Simulation summary

crystal & space group & experimental value & theory & result \\
\hline
Ag2ZnSiO4 & Pc & - & r2SCANh & high-frequency dielectric constant 3.72; minimum optical phonon frequency at q = 0 43 cm-1; highest phonon frequency at Γ with the non-analytical term correction 972 cm-1 \\
GaCd$_2$CuTe$_4$ & I$\bar{4}$2m & - & r2SCAN & high-frequency dielectric constant 9.47 \\
MgBaO$_2$ & P3$_1$21 & - & r2SCAN & high-frequency dielectric constant 3.40; minimum optical phonon frequency at q = 0 85 cm-1; highest phonon frequency at Γ with the non-analytical term correction 669 cm-1; lowest polar transverse optical phonon frequency ω$_{TO}$ 163 cm-1; static birefringence 0.184 \\
Nb$_3$InO$_9$ & P2$_1$ & - & r2SCAN & high-frequency dielectric constant 5.41; minimum optical phonon frequency at q = 0 57 cm-1; highest phonon frequency at Γ with the non-analytical term correction 959 cm-1; mean infrared-active phonon frequency 119 cm-1 \\
WHo$_3$O$_7$ & C222$_1$ & - & HSE06, on the structure from r2SCAN+U & high-frequency dielectric constant 4.22 \\
rooseveltite (bismuth orthoarsenate) & - & - & HSE06 & high-frequency dielectric constant 4.21; minimum optical phonon frequency at q = 0 50 cm-1; highest phonon frequency at Γ with the non-analytical term correction 926 cm-1 \\
In$_2$SrSe$_4$ & Fddd & - & r2SCANh & high-frequency dielectric constant 5.70; minimum optical phonon frequency at q = 0 35 cm-1; highest phonon frequency at Γ with the non-analytical term correction 252 cm-1 \\
ordered BeSnAs$_{1.5}$P$_{0.5}$ & C2 & - & r2SCANh & high-frequency dielectric constant 10.36; minimum optical phonon frequency at q = 0 90 cm-1; highest phonon frequency at Γ with the non-analytical term correction 560 cm-1 \\
Ba2In2O5 & Ima2 & - & HSE06 & high-frequency dielectric constant 3.85; minimum optical phonon frequency at q = 0 78 cm-1; highest phonon frequency at Γ with the non-analytical term correction 648 cm-1 \\
Ruddlesden–Popper Ti$_2$Sr$_3$O$_7$ & I4/mmm & electronic permittivity 4.7 (powder, infrared reflectivity fit) & r2SCANh & high-frequency dielectric constant 4.61; minimum optical phonon frequency at q = 0 87 cm-1; highest phonon frequency at Γ with the non-analytical term correction 754 cm-1 \\
ThSrN$_2$ & R$\bar{3}$m & - & r2SCANh & high-frequency dielectric constant 6.46; minimum optical phonon frequency at q = 0 87 cm-1; highest phonon frequency at Γ with the non-analytical term correction 539 cm-1 \\
chekhovichite (Bi$_2$Te$_4$O$_{11}$) & - & - & HSE06 & high-frequency dielectric constant 4.54; minimum optical phonon frequency at q = 0 21 cm-1; highest phonon frequency at Γ with the non-analytical term correction 801 cm-1 \\
Zn$_2$CdTe$_3$ & Imm2 & - & HSEsol & high-frequency dielectric constant 7.40; minimum optical phonon frequency at q = 0 45 cm-1; highest phonon frequency at Γ with the non-analytical term correction 203 cm-1 \\
chalcopyrite SnBeAs$_2$ & - & - & HSEsol & high-frequency dielectric constant 10.89; minimum optical phonon frequency at q = 0 83 cm-1; highest phonon frequency at Γ with the non-analytical term correction 554 cm-1 \\
Mo$_2$TaO$_6$ & P4$_2$/mnm & - & HSE06 & high-frequency dielectric constant 8.00; minimum optical phonon frequency at q = 0 80 cm-1; highest phonon frequency at Γ with the non-analytical term correction 823 cm-1 \\
Zn$_2$SiS$_4$ & I$\bar{4}$ & - & r2SCANh & high-frequency dielectric constant 5.12; minimum optical phonon frequency at q = 0 103 cm-1; highest phonon frequency at Γ with the non-analytical term correction 566 cm-1 \\
ordered CdTe$_{0.25}$S$_{0.75}$ & Pmn2$_1$ & - & HSEsol & high-frequency dielectric constant 5.75; minimum optical phonon frequency at q = 0 37 cm-1; highest phonon frequency at Γ with the non-analytical term correction 300 cm-1 \\
MnMg$_4$Se$_5$ & I$\bar{4}$ & - & HSE06, on the structure from r2SCAN+rVV10 & high-frequency dielectric constant 4.44 \\
smithsonite (ZnCO3) & R-3c & - & r2SCAN & high-frequency dielectric constant 3.24; minimum optical phonon frequency at q = 0 154 cm-1; highest phonon frequency at Γ with the non-analytical term correction 1576 cm-1; mean infrared-active phonon frequency 197 cm-1 \\
hexagonal GaInO$_3$ & P6$_3$/mmc & - & B3LYP & high-frequency dielectric constant 3.94; minimum optical phonon frequency at q = 0 85 cm-1; highest phonon frequency at Γ with the non-analytical term correction 657 cm-1 \\
Sr2Ta2O7 & Cmcm & - & r2SCANh & high-frequency dielectric constant 3.94; minimum optical phonon frequency at q = 0 6 cm-1; highest phonon frequency at Γ with the non-analytical term correction 894 cm-1 \\
Y2Ti2O7 & P21/c & - & r2SCAN & high-frequency dielectric constant 3.90; minimum optical phonon frequency at q = 0 49 cm-1; highest phonon frequency at Γ with the non-analytical term correction 952 cm-1 \\
TaCu$_2$RbTe$_4$ & Ama2 & - & r2SCAN & high-frequency dielectric constant 6.90 \\
PtBa$_4$O$_6$ & R$\bar{3}$c & - & r2SCAN0 & high-frequency dielectric constant 4.07; minimum optical phonon frequency at q = 0 55 cm-1; highest phonon frequency at Γ with the non-analytical term correction 555 cm-1 \\
BaWO4 & P21/c & - & r2SCANh & high-frequency dielectric constant 3.83; minimum optical phonon frequency at q = 0 32 cm-1; highest phonon frequency at Γ with the non-analytical term correction 943 cm-1 \\
LiAlMo2O8 & P-1 & - & HSE06 & high-frequency dielectric constant 3.22; minimum optical phonon frequency at q = 0 73 cm-1; highest phonon frequency at Γ with the non-analytical term correction 1061 cm-1 \\
ordered Mg$_{0.5}$Hg$_{0.5}$Sn$_{0.5}$Si$_{0.5}$P$_2$ & I$\bar{4}$ & - & r2SCANh & high-frequency dielectric constant 9.43; minimum optical phonon frequency at q = 0 58 cm-1; highest phonon frequency at Γ with the non-analytical term correction 488 cm-1 \\
tetragonal barium yttrium tantalate & - & - & r2SCAN0 & high-frequency dielectric constant 3.88; minimum optical phonon frequency at q = 0 27 cm-1; highest phonon frequency at Γ with the non-analytical term correction 846 cm-1 \\
R-diniobium pentoxide & - & - & r2SCAN0 & high-frequency dielectric constant 4.14; minimum optical phonon frequency at q = 0 132 cm-1; highest phonon frequency at Γ with the non-analytical term correction 1040 cm-1 \\
HfCaBr$_6$ & R$\bar{3}$ & - & PBE0 & high-frequency dielectric constant 3.45; minimum optical phonon frequency at q = 0 50 cm-1; highest phonon frequency at Γ with the non-analytical term correction 231 cm-1 \\
InSiSe3 & P-31m & - & r2SCAN & high-frequency dielectric constant 7.68 \\
thortveitite-type cadmium diarsenate & - & - & r2SCANh & high-frequency dielectric constant 3.25; minimum optical phonon frequency at q = 0 -32 cm-1; highest phonon frequency at Γ with the non-analytical term correction 1019 cm-1 \\